Calculations on CNb (space group F-43m, no. 216) (under an applied pressure of 10 GPa) with PBEsol yield a N(E) within ~0.2 eV of EF of 0.464 states/eV per atom and an average band velocity magnitude at EF of 5.705 10⁵ m/s. Calculations on GeSiO4 (space group Imm2) (at 7.5 GPa) with HSE06@PBE yield a theoretical E_gap of 6.2 eV. With PBEsol, we obtain for Co2FN (space group P-4m2, no. 115) (remark: doubtful) a N(E) within ~0.2 eV of EF of 0.418 states/eV per atom. With PBEsol, we obtain for SnGeSi2O8 (space group P1) (-1.5% biaxial strain in the (001) plane) a theoretical E_gap of 3.2 eV. Calculations on N11Na3V6 (space group P4bm, no. 100) (under an applied pressure of 2.5 GPa) with PBEsol yield an a of 10.34 Å, a cell length c of 4.930 Å, a density ρ of 3.329 g/cm3, an average nearest-neighbour interatomic distance of 1.897 Å, a shortest Na–neighbor distance in the first coordination shell of 2.614 Å and a longest Na–X distance (X = first-shell neighbor) of 3.236 Å. Calculations on a sheet of BiSbGa2Te6 (+6% biaxial strain in its plane) with WC (remark: doubtful) yield an E_vac − E_VBM of 5.3 eV. Calculations on antiperovskite INa3O ((001) in-plane biaxial strain of -2.4%) with PBE (remark: without LO-TO splitting) yield a highest-frequency Γ mode without LO–TO splitting of 346 cm⁻¹. Calculations on CaO2Zn (space group P3m1, no. 156) with HSE06@PBE yield a theoretical E_gap of 3.3 eV. With LDA, we obtain for 2H-Se2W ((0001) in-plane biaxial strain of +0.5%) (remark: without LO-TO splitting) a highest-frequency Γ mode without LO–TO splitting of 309 cm⁻¹. When unstrained Se2W (P63/mmc) is measured, the highest zone-centre phonon is 310 cm⁻¹ (resonant Raman scattering). Calculations on trigonal Te (+1% [1-100] uniaxial strain) with SevenNet-0+D3(BJ) (machine-learned potential) (remark: doubtful: this method may have relaxed the cell to another structure than the given one) yield an energy relative to the unstrained structure of 0.066 meV/atom and a tension-positive uniaxial stress of 0.069 GPa. With PBE, we obtain for GeHfO4 (space group I41/a, no. 88) a theoretical Eg (direct) of 4.074 eV. Calculations on ZrTa2Si6 (space group C222) with r²SCAN yield an a of 4.869 Å, a cell length b of 8.363 Å, a cell length c of 6.661 Å, a density ρ of 7.612 g/cm3, an average nearest-neighbour interatomic distance of 2.588 Å and a shortest Zr–neighbor distance in the first coordination shell of 2.672 Å. With r²SCAN, we obtain for ordered Si0.5Ge0.5 (space group R-3m, no. 166) (at the lattice parameters of SiSn) an elastic modulus C33 of 68.57 GPa, an elastic modulus C44 of 39.22 GPa, a Poisson's ratio (Voigt–Reuss–Hill average) of -0.100, a polycrystalline longitudinal sound velocity of 4.957 km s⁻¹, a polycrystalline transverse sound velocity of 3.660 km s⁻¹ and a ΘD (elastic) of 390.7 K. Calculations on GeIrPt3Si3 (space group Pm, no. 6) (under an applied pressure of 16 GPa) with PBEsol yield an a of 5.411 Å, a cell length b of 3.521 Å, a cell length c of 5.879 Å, a density ρ of 13.85 g/cm3, an average nearest-neighbour interatomic distance of 2.389 Å and an average distance from the Ir site to its 6 nearest neighbors of 2.432 Å. Calculations on BeSiN2 (space group P-6m2) with PET-MAD-S 1.6 (machine-learned potential) yield a formation enthalpy of -0.3 eV atom⁻¹. With CHGNet 0.3.0 (machine-learned potential), we obtain for GaSb3SeTe5 (space group Imm2, no. 44) an average volume per atom of 31 Å³/atom.